crystal; symmetry; system; method; remark; result; expt.
GeSi7C2; R3m; at 2 GPa; r2SCAN; -; DOS near E_F (about ±0.2 eV) 0.074 states/eV per atom; -
MgCd6O7; Imm2; -; r2SCAN; -; cell volume per atom 15.6 A^3/atom; -
Si4C3Ge; I-42m; +1.6% uniaxial strain parallel to [001]; PBEsol on HSE06 bands with spin–orbit coupling; doubtful; "μ_n (directional avg., T = 300 K) 3837 cm² V⁻¹ s⁻¹; mean electron mobility transverse to the applied stress at 300 K 3012 cm² V⁻¹ s⁻¹; μ_p at 300 K (isotropic average) 198.2 cm² V⁻¹ s⁻¹; hole mobility parallel to the applied stress at 300 K 131.9 cm² V⁻¹ s⁻¹; average hole mobility perpendicular to the stress at 300 K 231.4 cm² V⁻¹ s⁻¹"; -
MgCd2Hg2Te5; R3m; -; HSE06; -; theoretical direct gap E_g,dir 0.853 eV; -
NiAuAl2; P3m1; -; PBEsol; -; cell volume per atom 14.7 A^3/atom; -
LaZr3; Cmmm; -; MACE-MPA-0 (machine-learned potential); -; lowest q = 0 optical phonon frequency ν_opt (minus sign if imaginary) 22.03 1/cm; -
MgSc2Rh; P4mm; at 6 GPa; PBEsol; -; lowest q = 0 optical phonon frequency ν_opt (minus sign if imaginary) 139.2 1/cm; -
cubic CaZrO3; Pm-3m; -; PBEsol; -; cell volume per atom 13.8 A^3/atom; volume 12.99 Å³/atom (diffraction)
TiAgZn2; Fm-3m; -; r2SCAN+SOC; -; "DOS near E_F (about ±0.2 eV) 0.588 states/eV per atom; average Fermi velocity 3.553 10⁵ m/s"; -
alpha-SeO2; -; biaxial ε_∥ = -3%, (001) plane; rVV10; -; "E(ε) − E(0) 5.913 meV/atom; ⟨σ_∥⟩ (tension positive) -2.290 GPa"; -
La2ZnAl3; R-3m; at the lattice parameters of Sc2ZnAl3; PET-MAD-S 1.6 (machine-learned potential); without LO-TO splitting; highest optical phonon frequency at Γ 437 1/cm; -
TiSe2; Fd-3m; -; r2SCAN; -; bulk modulus B 47 GPa; -
Nb2VMn3; P4/mmm; -; r2SCAN; -; DOS near E_F (about ±0.2 eV) 0.296 states/eV per atom; -
Mn3Si4; I4/mmm; -; PET-OMat-S (machine-learned potential); -; lowest q = 0 optical phonon frequency ν_opt (minus sign if imaginary) 79.57 1/cm; -
MgCd2Hg2Se5; R3m; -; r2SCAN; -; "density 6.068 g/cc; nearest-neighbor distance averaged over all atoms 2.637 angstrom; unit cell dimension a 4.331 angstrom; unit cell dimension c 52.82 angstrom; avg. NN distance at the Se site (4 neighbors) 2.649 angstrom"; -
ZnSnF6; R-3; -; MACE-MPA-0 (machine-learned potential); -; cell volume per atom 15.0 A^3/atom; volume 13.55 Å³/atom (diffraction)